We ran GGA-PBEsol on HfPtNi2 in P4/mmm (fixed HfPtPd2 cell) and found that its theoretical bandgap is 0.00 eV.

We ran AM05 on CaO in F-43m and found that its theoretical bandgap is 3.40 eV. As measured, CaO (Fm-3m) has a band gap of 6.9 eV (direct, optical).

When Cd3ZnO4 in Cmmm is calculated with TASK, the theoretical bandgap is 0.68 eV. Measurements on Cd3ZnO4 (alloy, Fm-3m) find an optical gap of 2.8 eV.

We ran HSE on CoPd3 in P4/mmm ((001) plane strained biaxially by -1%) and found that its theoretical bandgap is 0.00 eV.

We ran PBEsol+DMFT on brannerite-type manganese(II) metavanadate in C2/m and found that its theoretical bandgap is 1.92 eV. When it is measured, the band gap is 1.31 eV (powder, diffuse reflectance).

When Ti8Fe2ZnCd in I4/mmm is calculated with GGA-PBEsol, the theoretical bandgap is 0.00 eV.

When Rb4Al3GaSi2Ge2 in Imm2 is calculated with r²SCAN, the theoretical bandgap is 0.40 eV.

When InB3N4 in Pm is calculated with sX-LDA, the theoretical bandgap is 1.16 eV.

When KNbO3 in Amm2 (+1.2% biaxial strain in the (001) plane) is calculated with HSE, the theoretical bandgap is 3.40 eV.

When AlGaSe2 in Cm is calculated with HSE06+D3(BJ), the theoretical bandgap is 2.34 eV.

We ran r²SCAN on BeZn4SeTe4 in Imm2 (+0.75% biaxial strain in the (001) plane) and found that its theoretical bandgap is 1.91 eV.

When CaBi2ZrO6 in R3 (external pressure of 6 GPa) is calculated with HSE, the theoretical bandgap is 4.22 eV.

We ran GGA-PBEsol on Mn3Co4Ge in I4/mmm ((100) plane strained biaxially by +1.6%) and found that its theoretical bandgap is 0.00 eV.

When Y4N2O3 in C2/m is calculated with DD-RSH-CAM, the theoretical bandgap is 3.71 eV.

When WTi2S2Se4 in Cm is calculated with PBEsol+DMFT, the theoretical bandgap is 0.00 eV.

When Ga4AlAs5 in I-4 is calculated with revTPSS, the theoretical bandgap is 0.99 eV. Measurements on Al0.2Ga0.8As (alloy, F-43m) find a band gap of 1.76 eV (film, low temperature, -400 mV bias, photocurrent onset).

We ran PBE0 on B2PAs in I-42d and found that its theoretical bandgap is 2.55 eV.

When Mg2ZnCdHf2O8 in Imm2 (fixed Mg2ZnCdPt2O8 cell) is calculated with HSE, the theoretical bandgap is 4.95 eV.

We ran HISS on ZnIn6SnN8 in P-42m and found that its theoretical bandgap is 1.10 eV.

When Hf2GaAs3 in P-4m2 is calculated with N12-SX, the theoretical bandgap is 0.00 eV.

We ran r2SCAN+D3(BJ)+SOC on InGa4AlSb6 in P3m1 and found that its theoretical bandgap is 0.00 eV.

We ran WC on CsLaSSe in R3m and found that its theoretical bandgap is 2.18 eV.

We ran r2SCAN0 on YSc3O8 in Cm (+0.8% biaxial strain in the (010) plane) and found that its theoretical bandgap is 6.40 eV.

We ran GGA-PBEsol on WRu4Al3 in I4/mmm (-2.25% axial strain along [100] at fixed cross-section) and found that its theoretical bandgap is 0.00 eV.

When Ag2ZnO4 in I41/a is calculated with evGW@r2SCAN, the theoretical bandgap is 2.22 eV.

We ran r²SCAN on barium iron tantalate in Fm-3m (fixed Ba2AlTaO6 cell) and found that its theoretical bandgap is 1.02 eV.

We ran evGW0@PBEsol on CoAsO4 in C2/m (external pressure of 4 GPa) and found that its theoretical bandgap is 2.87 eV.

We ran HSE on RbAgCaH4 in I4mm (fixed RbKCaH4 cell) and found that its theoretical bandgap is 2.78 eV.

When CdAl4As4Se in R3m (fixed CdAl4As4S cell) is calculated with HSE, the theoretical bandgap is 2.23 eV.

We ran PBEsol+SOC on CaPt5 in P6/mmm (fixed CePt5 cell) and found that its theoretical bandgap is 0.00 eV.

We ran HSE on RbCsMgCl4 in I4mm and found that its theoretical bandgap is 6.22 eV.

We ran MS2 on GaB2NSb2 in P3m1 and found that its theoretical bandgap is 0.00 eV.